Calculated properties

Lu₆TeO₁₂ (R3̄), constrained to the Bi₆TeO₁₂ lattice / HLE16 / hole mass (harmonic mean over directions) 4.229 m_e
TiWS3Se (R3m) / rVV10 / volume 20 Å³/atom
C₄H₃FeO₄P (Cc) / r²SCAN+rVV10 / volume 13 Å³/atom [experiment: volume 14.06 Å³/atom (123 K, diffraction)]
ZrSn2SSe5 (P3m1) / evGW0@r²SCAN / calculated smallest direct gap 1.750 eV
Ag₂CuAsSe₄ (Ama2) / r2SCAN meta-GGA (remark: doubtful: it includes the strain energy of another functional's geometry) / energy relative to the I-4 order 68.45 meV/atom
Nb4SnC3 (P63/mmc) / r2SCAN meta-GGA / volume 14 Å³/atom
Zn₂Si₂PSb₂As (P1), ordered, space group P1, 50% unlike pairs / GGA-PBEsol / energy relative to the C2 order -2.899 meV/atom
Na₂HgF₆ (Fm3̄m) / PET-MAD-S 1.6 (machine-learned potential) (remark: without LO-TO splitting) / highest zone-center phonon 502 cm-1
Al₂B₆N₅P₃ (P3m1), under uniaxial strain of +2% in the [11̄00] direction / HSE06 hybrid DFT / calculated smallest direct gap 1.657 eV / median energy of the optical transitions 8.346 eV
CrVO4-type AlPO₄ / HSE06+BSE / binding energy of the lowest direct exciton 0.802 eV / energy of the lowest bright exciton 6.619 eV / refractive index at 589 nm with excitons 1.695 [experiment: AlPO4 (berlinite, P3121): refractive index 1.524 (mean of ordinary and extraordinary indices, wavelength not clearly stated)]
Ga7P5Sb2 (R3m) / PBEsol+D3 (remark: doubtful: it includes the strain energy of another functional's geometry) / formation energy -0.3 eV/atom
La₂CrIr₃P₄ (P4̄m2) / GGA-PBEsol / volume 17 Å³/atom
ordered Ge₀.₅Si₃.₅C (Imm2) / GGA-PBEsol / volume 15 Å³/atom
ZrNb₃Se₈ (R3̄m), (0001) biaxial strain, ε = -2.4% / r²SCAN+rVV10 / lattice constant a 6.948 Å / lattice constant c 19.49 Å / density 6.124 g/cm³ / mean distance to the nearest neighbour 2.602 Å / shortest distance from Se to its first shell of neighbours 2.598 Å / longest distance from Se to its first shell of neighbours 2.645 Å
RbLi₂BrCl₂ (Immm), uniaxial ε_[010] = +1.6%, ε_⊥ = 0 / GGA-PBEsol / calculated smallest direct gap 4.807 eV
MnSb₄Se₇ (C2/m), up-up-down spin configuration / LDA+U / magnetic moment 0.1 μB/atom
Rn (P6₃/mmc) / HSE06+D3 / bulk modulus 2 GPa
AlIn3Se4 (Cm), P1 order with 0% unlike pairs / r²SCAN-L (remark: doubtful: it includes the strain energy of another functional's geometry) / formation energy -0.7 eV/atom
Ga5Te6 (C2/m) / r²SCAN-L / formation energy -0.2 eV/atom
NiRu7 (Fm-3m) / SevenNet-0 (machine-learned potential) / shear modulus (Hill average) 20.38 GPa / Young's modulus (Hill average) 59.69 GPa / elastic constant C11 295.4 GPa / elastic constant C12 268.0 GPa / elastic constant C44 26.63 GPa / Poisson's ratio (Hill average) 0.464
B7N4P3 (I-4m2) / PET-MAD-S 1.6 (machine-learned potential) / shear modulus (Hill average) 216.0 GPa / Young's modulus (Hill average) 502.1 GPa / elastic constant C11 486.0 GPa / elastic constant C12 70.49 GPa / elastic constant C13 152.6 GPa / elastic constant C33 520.5 GPa
LaSn2BiO6 (R-3) / GGA-PBEsol / hole mass (harmonic mean over directions) 1.831 m_e
NbCo₄Ru₅ (P4/mmm) / r2SCAN meta-GGA / magnetic moment 0.7 μB/atom
Ti₂FeIr₂CuGa₂ (P4̄m2), (001) biaxial strain, ε = -1% / GGA-PBEsol / magnetic moment 0.1 μB/atom
W₂Mn₄GeSi (P4/mmm) / HSE06 hybrid DFT / lowest optical phonon at the zone centre (negative if imaginary) 134.3 cm⁻¹
ordered TaW₀.₈Mo₀.₂ (P4/mmm) / PET-OMat-S (machine-learned potential) / formation energy -0.1 eV/atom
Pt₂NiCu₂Al₅ (Cm) / r2SCAN meta-GGA / density 8.241 g/cm³ / mean distance to the nearest neighbour 2.452 Å / lattice constant a 12.09 Å / lattice constant b 4.116 Å / lattice constant c 6.899 Å / β of the conventional cell 123.4 °
C11H15CuCl2N2O2 (P1), on the lattice of C11H15AuCl2N2O2 / r²SCAN+D3(BJ) / calculated band gap 0.7 eV
Co₄Ni₃Cu (P2/m), under uniaxial strain of +2% in the [010] direction / EAM (force field) / energy relative to the unstrained cell 2.457 meV/atom / uniaxial stress, positive in tension 3.368 GPa
YHfPt₂ (P4/mmm) / RPA@r²SCAN / formation energy -1.1 eV/atom
Al₄SiO₈ (C2/m), (001) biaxial strain, ε = -3.6% / HSE06+BSE / binding energy of the lowest direct exciton 0.686 eV / refractive index at 589 nm with excitons 1.734 [experiment: unstrained Al4SiO8 (2:1 mullite, Pbam): refractive index 1.66 (approximate average index)]
Co₅Mo₃ (P4/mmm) / EAM (force field) (remark: not the ground state; doubtful: it relaxed to a cell whose proportions differ from the given one's by over 8%; without LO-TO splitting) / highest zone-center phonon 254 cm-1